Computed values

Calculations on MgZn2Se3 in Imm2 with r²SCAN's bands fitted to HSE06's (with spin-orbit coupling) yield a bandgap of the input band structure (HSE06 with SOC) of 2.69 eV.
With DFT (r2SCAN), we obtain for orthorhombic perovskite calcium hafnate a G of 101 GPa and a Young's modulus (Y) of 253 GPa.
Calculations on dibarium trisilicate (Ba2Si3O8) in P2_1/c with r²SCAN0 (remark: without LO-TO splitting) yield a maximum zone-center phonon frequency (no LO-TO splitting) of 1199 cm^-1.
Calculations on the (0001) surface of α2-Ti3Ga with DFT (PBEsol) yield a WF of 4.3 eV.
Calculations on TiNiP2 in Pnma with DFT (r2SCAN) yield a crystal density of 5.29 g/cm³, an energy relative to competing phases of 60 meV atom⁻¹, an E_coh of 4.89 eV atom⁻¹ and a density of states at the Fermi energy of 0.42 per eV per atom.
Calculations on the (112) surface of Li2SrAg2 in I4/mmm with DFT (r2SCAN) yield a WF of 3.1 eV.
Calculations on AgCd2GaO4 in I-42m (temperature: 300) with hybrid DFT (HSE06) yield a component of the lattice thermal conductivity tensor along c at room temperature (DFT-HSE06, BTE) of 2.50 W/(m K).
With HSE06, without spin-orbit coupling, we obtain for K2ZnO2 in Ibam a calculated bandgap of the photodiode absorber of 3.71 eV.
With DFT (r2SCAN), we obtain for Ba3Ca4 in I4/mmm a total magnetic moment per atom of 0.0 μ_B/atom.
With r²SCAN+rVV10, we obtain for HfSnTe3 in Pnma a G of 15 GPa and a Young's modulus (Y) of 37 GPa.
With DFT (r2SCAN), we obtain for the (110) surface of La3SnN in Pm-3m a surface energy σ of 0.9 J/m².
Calculations on CoOsS4 in P21/c with DFT (r2SCAN) yield an atomic volume of 15 Å³ per atom.
With Boltzmann equation in the hybrid HSE06, we obtain for Gd2ZrO5 in Cmcm (temperature: 300) (remark: without scattering by spins) an average κL at room temperature (HSE06, BTE) of 9.46 W/(m K), a min. principal κL (300 K, BTE, HSE06) of 7.04 W/(m K) and a max/min LTC anisotropy at room temperature (DFT-HSE06 + BTE) of 1.61.
Calculations on KIrSe2 in R-3m with DFT (r2SCAN) yield a calculated smallest valence-to-conduction band separation at the same k-point of 1.40 eV.
With DFT (r2SCAN), we obtain for UHSe in P-6m2 an atomic volume of 18 Å³ per atom.
Calculations on double perovskite LiLa2IrO6 with DFT (r2SCAN) yield a max. atomic moment of 0.80 Bohr magnetons, a saturation magnetic polarisation Js of 0.00 T and an E(lowest non-FM order) − E(FM) of -2 meV per magnetic atom.
Calculations on PdGe2 in Pnnm (wavelength: 380, thickness: 10) with r²SCAN+rVV10, from the optical spectrum yield a free-carrier plasma energy of 5.29 eV.
Calculations on monoclinic cobalt diarsenide with DFT (r2SCAN) yield a bulk modulus K of 142 GPa.
With DFT (r2SCAN), we obtain for Sr2YSbO6 in P2_1/c (temperature: 300) a lattice contribution to the c-axis thermal conductivity at room temperature from Boltzmann transport theory at the r2SCAN level of 3.57 W/(m K).
With phonons at Γ and the response to a field (r²SCAN+rVV10), we obtain for Cu2CdGeTeS3 in Cm a static dielectric constant used in AMSET of 12.2 and an effective polar optical phonon energy of 27 meV.
With DFT (r2SCAN), we obtain for the (001) surface of GdFe2Ge2 in I4/mmm a WF of 2.9 eV.
Calculations on Ta3Al2C in P4_132 with DFT (r2SCAN) yield a ΔHf of -0.5 eV atom⁻¹.
Calculations on Rh2MnAl in Fm-3m with r²SCAN, for the best-conducting or the mean polarisation (remark: above a zero of ε1 at 1.43 eV that is too damped to count) yield a lowest plasmon energy (best-conducting or mean polarization) of 17.53 eV.
Measurements on HfS3 (monoclinic ZrSe3-type, P21/m) find a smallest direct gap of 2.3 eV (nanostructure, UV-vis-NIR absorption). Calculations on hafnium trisulfide (HfS3) in P2_1/m with rev-vdW-DF2 yield a calculated smallest valence-to-conduction band separation at the same k-point of 1.16 eV.
Calculations on the (201) surface of Pr2Pt2In in P4/mbm with DFT (PBEsol) yield a WF of 3.4 eV.
With DFT (r2SCAN), we obtain for CaZrN2 in R-3m a ΔHf of -1.8 eV atom⁻¹.
With DFT (r2SCAN), we obtain for MnAl3 in Pm-3m (element: Al) an average screening-induced shift of the aluminum 2p3/2 level of 0.14 eV.
With hybrid DFT (HSE06), we obtain for Bi3AsTe6 in R3m a calculated smallest valence-to-conduction band separation at the same k-point of 0.68 eV.
With vdW-DF3-opt2, we obtain for ZrTiTe4 in P2/m a crystal density of 6.44 g/cm³, an energy relative to competing phases of 12 meV atom⁻¹ and a density of states at the Fermi energy of 0.43 per eV per atom.
Calculations on MgSiAsP in I2_12_12_1 with phonons at Γ and the response to a field (r²SCAN) yield a static dielectric constant used in AMSET of 10.5 and an effective polar optical phonon energy of 49 meV.
Calculations on Hf3GeC2 in P6_3/mmc with DFT (r2SCAN) yield a ρ(300 K) of 18 μΩ·cm.
With DFT (r2SCAN), we obtain for Hf2IrGe in P2_1/m a bulk modulus K of 152 GPa.